Q: What does MACE-MPA-0 (machine-learned potential) give for β-HGaO₂ in Pmn2₁, no. 31?
A: The V/N is 8 Å³ per atom.
Experiment gives HGaO2 (Pnma) a volume of 8.19 Å³/atom (diffraction).

Q: What does MACE-MPA-0 (machine-learned potential) give for Hf4Ga3Al in Pmmm?
A: The lowest zone-center optical phonon frequency (negative if imaginary) is 23.06 cm^-1.

Q: What does PET-MAD-S 1.6 (machine-learned potential) give for TaNbCN in P3m1, no. 156 (biaxial ε_∥ = -1.2%, (10-10) plane)?
A: The V/N is 13 Å³ per atom.

Q: What does PBE+D3(BJ) give for LuTlPI in R3m, no. 160 (biaxial ε_∥ = -1.2%, (0001) plane)?
A: The V/N is 30 Å³ per atom.

Q: What does PET-OMat-S (machine-learned potential) give for ZrVN₂ in P4/mmm, no. 123?
A: The lowest zone-center optical phonon frequency (negative if imaginary) is 143.6 cm^-1.

Task: estimate the DFT-PBEsol result for MgZnSe2 in P3m1.
Answer: electron effective mass m* 0.13 m_e

Task: estimate the DFT-r2SCAN result for 4H-silicon carbide.
Answer: energy per atom referenced to the R3m structure -0.52 meV per atom

Task: estimate the PET-OMAD-S (machine-learned potential) result for WSiC2 in Pm.
Answer: V/N 12 Å³ per atom

Task: estimate the DFT-PBEsol result for vacancy-ordered double perovskite cesium hexachlorostannate (biaxial ε_∥ = +1.2%, (001) plane).
Answer: electron effective mass m* 0.57 m_e

Q: What does PBEsol+D3(BJ) give for beta-tin nitride (remark: doubtful: it includes the strain energy of another functional's geometry)?
A: The ΔE_f is 0.1 eV per atom.

Q: What does DFT-r2SCAN give for Ga₃P₂As in Imm2, no. 44?
A: The V/N is 21 Å³ per atom.

Q: What does DFT-PBE give for GaAlO3 in Cm (+3% uniaxial strain along [100])?
A: The strain energy is 4.338 meV per atom and the uniaxial normal stress (compression negative) is 4.690 GPa.

Task: estimate the optB86b-vdW result for CoAuSn₈ in C222, no. 21.
Answer: V/N 24 Å³ per atom

Task: estimate the WC result for zinc-blende ZnS in F-43m (+1.5% shear strain between [110] and [001]).
Answer: lowest zone-center optical phonon frequency (negative if imaginary) 287.1 cm^-1

Task: estimate the DFT-PBE result for PbBi₅ in P-62m, no. 189 (at 4.5 gigapascals).
Answer: calculated band gap 0.0 eV

Task: estimate the rVV10 result for GeSnSe₂Te in R3m, no. 160.
Answer: DOS within ~0.2 eV of E_F 0.385 states/eV per atom

Task: estimate the DFT-r2SCAN result for a two-dimensional (2D) nanosheet of germanium monosulfide (both in-plane lattice constants changed by +1.2%).
Answer: directionally averaged hole effective mass (harmonic mean) 0.651 m_e, strain energy 1.500 meV per atom and average in-plane stress σ_2D (+ tensile, − compressive) 0.584 N/m

Task: estimate the DFT-PBE result for Y₂Fe₂Co₁₅ in R-3m, no. 166.
Answer: net spin moment 1.4 μB per atom

Task: estimate the revPBE result for ordered Cd₀.₅Zn₀.₅O in Cm, no. 8 (Cm-ordered, unlike-pair fraction 44%) (remark: doubtful: it includes the strain energy of another functional's geometry).
Answer: configurational energy relative to the ordered Cm structure containing 61% unlike pairs 20.43 meV per atom

Task: estimate the MACE-MPA-0 (machine-learned potential) result for Co5Ag6Cu in P3m1.
Answer: V/N 15 Å³ per atom

Q: What does GFN1-xTB (tight binding) give for NbMoS4 in P-6m2 (+0.5% uniaxial strain along [1-100])?
A: The DOS within ~0.2 eV of E_F is 0.746 states/eV per atom, the strain energy is 0.190 meV per atom and the uniaxial normal stress (compression negative) is 0.580 GPa.

Task: estimate the DFT-PBE result for Co2PtPd in Pmmm (spins alternating (010) planes).
Answer: V/N 13 Å³ per atom

Q: What does HSE06@PBE give for K₂SbNbO₆ in Fm-3m, no. 225?
A: The calculated minimum vertical band gap is 3.915 eV.

Q: What does DFT (LDA) give for PbVCO in P3m1, no. 156 (using the PbSnCO cell parameters)?
A: The DOS at E_F is 0.620 states/eV per atom and the avg. Fermi velocity v_F is 2.435 10⁵ m/s.